Computed values

ZnCdBeSe$_3$ in P3m1, (11-20) surface, 4.0 Å thin film / PBEsol+D3(BJ) / IP 6.05 eV
lithium niobate-type ZnGeO$_3$, (11-20) surface, 10.2 Å thin film / HSE06@PBE / IP 8.40 eV
ordered AlP$_{0.4}$As$_{0.6}$ in Cm, (010) surface, 5.9 Å thin film / PBE / IP 5.35 eV
Cd$_2$HgSeTe$_2$ in I-4m2, (100) surface, 4.6 Å thin film / revPBE+D3 / IP 5.20 eV
Mo$_3$SeS$_5$, two-dimensional crystal / HSE06 (remark: doubtful) / IP 6.38 eV
γ-GaSe in R3m, two-dimensional crystal, layer count 2 / r2SCAN+D3(BJ) / IP 5.69 eV [observed: GaSe (P-6m2): ionisation energy 5.4 eV (ultraviolet photoemission in ultrahigh vacuum)]
AlIn$_2$N$_3$, slab model of the (100) surface, ~10 Å thick, indexed on the ordered crystal's axes, outermost In replaced by Ga / PBEsol / IP 5.61 eV
IrSbS in Pmn2$_1$, (100) surface, 3.8 Å thin film / revPBE / IP 4.67 eV
orthorhombic Ca$_3$NAs, (001) surface, 6.6 Å thin film / PBEsol / IP 2.19 eV
ordered W$_{0.5}$Mo$_{0.5}$Se$_2$ in Pmma, two-dimensional crystal, 1 monolayer / r2SCAN+D3(BJ) / IP 5.43 eV
Bi4Sb2Se6Te3, sheet / PBE / IP 5.71 eV
Cs$_2$TeI$_6$ in Fm-3m, (111) surface, 6.7 Å thin film / PBE / IP 5.84 eV
ordered CdI$_{1.5}$Cl$_{0.5}$, two-dimensional crystal / r²SCAN / IP 6.67 eV
ordered Si$_{0.5}$Ge$_{0.5}$O$_2$ in P2$_1$, (100) surface, 4.4 Å thin film / PBEsol / IP 8.38 eV
matlockite-type BaFCl, (100) surface, 6.5 Å thin film / PBE / IP 5.70 eV
Li$_2$O in Fm-3m, (111) surface, 7.9 Å thin film / r²SCAN / IP 4.14 eV
GeBi2Te4 in R-3m, sheet, 2 layers / LDA / IP 5.05 eV
Al$_3$NAs$_2$ in I-4m2, (100) surface, 3.8 Å thin film / PBE / IP 4.88 eV
PtSnTiSe$_6$ in Cm, two-dimensional crystal, layer count 3 / LDA / IP 5.61 eV
Cd$_2$HgS$_2$Se in P3m1, (11-20) surface, 6.4 Å thin film / LDA / IP 5.93 eV
scheelite-type ZrSiO$_4$, (001) surface, 5.2 Å thin film / PBE / IP 7.49 eV
Cd$_3$SeTe$_2$ in Imm2, (010) surface, 20.2 Å thin film / PBEsol / IP 5.30 eV
Y2GeI2 in R-3m, sheet, 3 layers / LDA / IP 4.72 eV
HfTiO4 in P21/m, (010) surface, 7.3 Å film / PBE+U (remark: doubtful: the cells may differ in a second way, such as a distortion that only some of them made, so their differences needn't come from the stated change) / IP 7.34 eV